Calculated properties

crystal & space group & case & functional & remark & result & experiment \\
\hline
YWF6 & Fm-3m & - & PBEsol & - & E_form -2.81 eV atom⁻¹ & - \\
orthorhombic LaLuO3 & - & - & PBEsol & - & εs 35.1 & static permittivity 22 (perovskite, single crystal) \\
Mg2GeO4 & Fd-3m & - & PET-OMAD-S (machine-learned potential) & without LO-TO splitting & highest phonon wavenumber at q = 0 (without LO–TO splitting) 747 1/cm & highest zone-centre phonon 777 cm⁻¹ (powder, Raman) \\
NbSn3S8 & P-3m1 & - & HSE06+D3(BJ) & without LO-TO splitting & highest phonon wavenumber at q = 0 (without LO–TO splitting) 357 1/cm & - \\
LiThNSe & R-3m & +6.75% [11-20]/[1-100] shear strain & r2SCAN & - & E(ε) − E(0) 11.93 meV atom⁻¹; shear stress 2.948 GPa & - \\
ordered In0.8Ga0.2As0.6Sb0.4 & Cm & - & PBEsol & - & calculated VBM–CBM gap 0.00 eV & - \\
SrCd2Br5Cl & Cm & - & PBEsol & - & atomic volume 31.9 Å³ per atom & - \\
HfNb2Si2C5 & R3m & - & PBEsol & - & elastic stiffness constant C33 338.7 GPa; elastic stiffness constant C44 3.71 GPa; Poisson's ratio νH in the Hill approximation 0.409 & - \\
Ag2Ni3Zn & P4/mmm & - & HSE06 & doubtful: it relaxed to a cell whose proportions differ from the given one's by over 8% & atomic volume 13.2 Å³ per atom & - \\
Mo6RhCu & Pm-3 & - & HSE06 & - & D(E) averaged from about 0.2 eV below to about 0.2 eV above EF 0.818 states/eV per atom & - \\
LiTlGeF6 & P312 & - & PET-MAD-S 1.6 (machine-learned potential) & - & bulk modulus B0 31 GPa & - \\
ordered InP0.25As0.5Sb0.25 & P-4m2 & - & r²SCAN+D4 & - & E_form -0.31 eV atom⁻¹ & - \\
CaO3 & Aea2 & - & vdW-DF3-opt2 & - & electron effective mass m* 1.54 m_e & - \\
Sc2IrNi3 & R-3m & - & HSE06 & - & elastic stiffness constant C33 267.0 GPa; elastic stiffness constant C44 58.61 GPa; Poisson's ratio νH in the Hill approximation 0.345; vL (polycrystal) 5.305 km/s; S-wave velocity of the polycrystalline material 2.583 km/s; Debye temperature from elastic constants 356.9 K & - \\
BaRhGeSi2 & I4mm & - & r2SCAN & - & electrical resistivity at 300 K 37.6 μΩ·cm & - \\
Ti2MoSn & P4/mmm & - & r²SCAN+rVV10 & - & atomic volume 17.2 Å³ per atom & - \\